According to DFT-PBEsol, LiVS2 in C2/m has a volume of 14.8 Å^3/atom. As measured, LiVS2 (P-3m1) has a volume of 15.19 Å³/atom (diffraction).
At the DFT-PBE level, MgMn3F8 in Immm shows a volume of 12.9 Å^3/atom.
At the DFT-r2SCAN level, Ru2GeSi in P4/mmm (-1% biaxial strain in the (110) plane) shows a volume of 12.9 Å^3/atom.
According to DFT-PBEsol, PbBiFeTiO6 in Imm2, No. 44 (-1% biaxial strain parallel to (100)) has a volume of 13.0 Å^3/atom.
According to TPSS, L12 Ni3Pt has a volume of 11.9 Å^3/atom.
According to DFT-PBE, ordered SrHf0.5Ti0.5O3 in P4/mmm, No. 123 has a volume of 13.2 Å^3/atom.
According to MACE-MPA-0 (machine-learned potential), CsCoCl3 in R-3m, No. 166 (remark: not the ground state) has a volume of 27.4 Å^3/atom. Experiment gives CsCoCl3 (P63/mmc) a volume of 27.09 Å³/atom (diffraction).
According to DFT-PBEsol, ordered Ge0.5Si5.5C in R3m, No. 160 (-1.2% biaxial strain parallel to (0001)) has a volume of 17.0 Å^3/atom.
At the DFT-PBEsol level, cubic RbSnI3 shows a volume of 46.4 Å^3/atom. Experiment gives RbSnI3 (Pnma) a volume of 41.84 Å³/atom (diffraction).
At the DFT-PBEsol level, ordered Cd0.5Zn0.5S in Cm, No. 8 (-0.5% uniaxial strain parallel to [001]) shows a volume of 21.7 Å^3/atom.
At the DFT-PBE level, Cu2InGaSe4 in I-4 (-3% biaxial strain in the (001) plane) shows a volume of 23.5 Å^3/atom.
At the DFT-PBE level, V6SiAs in Pm-3, No. 200 (-0.5% uniaxial strain parallel to [001]) shows a volume of 13.1 Å^3/atom.
According to DFT-PBE, Ti in P6/mmm, No. 191 has a volume of 17.1 Å^3/atom. In experiments on Ti (P63/mmc), the volume is 17.64 Å³/atom (diffraction).
According to DFT-PBEsol, Hf2TaGeO8 in Pmm2, No. 25 (P = 6 GPa) has a volume of 10.3 Å^3/atom.
At the PET-OMat-S (machine-learned potential) level, Mn in I4/mmm, No. 139 (remark: doubtful) shows a volume of 11.2 Å^3/atom. In the lab, Mn (I-43m) shows a volume of 12.21 Å³/atom (298 K, diffraction).
According to MACE-MPA-0 (machine-learned potential), Ti2ZrMoS8 in C2/m, No. 12 has a volume of 20.2 Å^3/atom.